{"compound": "LiAgGa2Se4", "space_group": "I-4, no. 82", "measured": "Li0.5Ag0.5GaSe2 (alloy, I-42d): band gap 2.2 eV", "method": "DD-RSH-CAM", "calculated band gap Eg [eV]": 2.8}
{"compound": "MgIn2SeS3", "space_group": "P1, no. 1", "system": "+3.6% uniaxial strain along [100]", "method": "WC", "calculated min. direct gap [eV]": 1.616}
{"compound": "arsenic selenide", "space_group": "C2/m, no. 12", "measured": "volume 23.13 Å³/atom (diffraction)", "method": "MACE-MPA-0+D3(BJ) (machine-learned potential)", "atomic volume [A^3/atom]": 24}
{"compound": "W5Au", "space_group": "Cmmm", "method": "PBEsol+SOC", "remark": "doubtful: it includes the strain energy of another functional's geometry", "E_form [eV per atom]": 0.3}
{"compound": "In3GaP2Sb2", "space_group": "Cm", "system": "at 2 GPa", "method": "SG4", "remark": "without LO-TO splitting", "top zone-centre optical mode [cm^-1]": 332}
{"compound": "cobalt orthovanadate", "space_group": "P-1, no. 2", "measured": "Co3V2O8 (Cmce): volume 11.07 Å³/atom (diffraction)", "method": "GGA-PBEsol", "atomic volume [A^3/atom]": 12}
{"compound": "GaAl2P3", "space_group": "P3m1, no. 156", "method": "TASK", "calculated min. direct gap [eV]": 3.203}
{"compound": "calcium chloride", "space_group": "R-3m, no. 166", "method": "DFT-LDA", "frequency of the highest optical mode at Γ in the computed cell [cm^-1]": 301.6}
{"compound": "Na2Te5", "space_group": "C2/m, no. 12", "method": "r²SCAN", "E_form [eV per atom]": -0.5}
{"compound": "Cs2OsO2F4", "space_group": "C2/m", "system": "+2.4% uniaxial strain along [001], other dimensions held", "method": "r²SCAN", "remark": "without LO-TO splitting", "top zone-centre optical mode [cm^-1]": 947}
{"compound": "V3B4", "space_group": "Immm", "system": "-1% uniaxial strain along [100]", "method": "PET-OMat-S (machine-learned potential)", "frequency of the lowest Γ-point optical mode (negative values denote imaginary frequencies) [cm^-1]": 248.1}
{"compound": "YHSSe", "space_group": "P21/m, no. 11", "method": "GGA-PBEsol", "E_form [eV per atom]": -1.3}
{"compound": "Pb2Ag2SeTeF2", "space_group": "P4mm, no. 99", "method": "rSCAN", "remark": "doubtful: it includes the strain energy of another functional's geometry", "E_form [eV per atom]": -1.1}
{"compound": "CsAcSeTe", "space_group": "R3m, no. 160", "system": "-2.4% uniaxial strain along [0001]", "method": "HSE", "calculated min. direct gap [eV]": 3.080, "elastic strain energy [meV/atom]": 2.659, "applied uniaxial stress (σ > 0 for tension) [GPa]": -0.825}
{"compound": "CuInSb", "space_group": "P3m1, no. 156", "system": "on the lattice of AuInSb", "method": "DFT-LDA", "calculated band gap Eg [eV]": 0.0}
{"compound": "NiAs-type ScTe", "space_group": "P63/mmc", "method": "GGA-PBEsol", "E_form [eV per atom]": -1.2}